Simulation summary

| compound | symmetry | system | theory | remark | result | observed |
|---|---|---|---|---|---|---|
| InZnAgTe3 | Cm | - | HSE06 hybrid DFT | - | calculated band gap 0.97 eV | - |
| Zn2Pd3Sr | P6/mmm | - | r2SCAN meta-GGA | - | bulk modulus B0 104 GPa | - |
| L12 Al3Ti | Pm-3m | - | r2SCAN+rVV10 | - | ρ 3.47 g/cm^3; cohesive energy of the solid 4.44 eV/atom; DOS(EF) 0.551 per eV per atom | Al3Ti (I4/mmm): density 3.35 g/cm³ |
| CdPdZr4 | P4/mmm | - | r2SCAN meta-GGA | - | calculated band gap 0.00 eV | - |
| PtB | R-3m | - | r2SCAN+D4 | - | volume per atom 11.5 A^3/atom | PtB (P63/mmc): volume 9.91 Å³/atom (diffraction) |
| Dy2InTe | Cmcm | - | HSE06 hybrid DFT | 4f levels left out | calculated band gap 0.00 eV | - |
| Pt3Sr2 | Cmce | - | r2SCAN meta-GGA | - | net magnetization 0.00 Bohr magnetons per atom | - |
| HfO2 | Cc | non-spin-polarized | r2SCAN meta-GGA | - | E_form -3.77 eV/atom | HfO2 (phase not stated): formation enthalpy -266 kcal/mol (298 K) |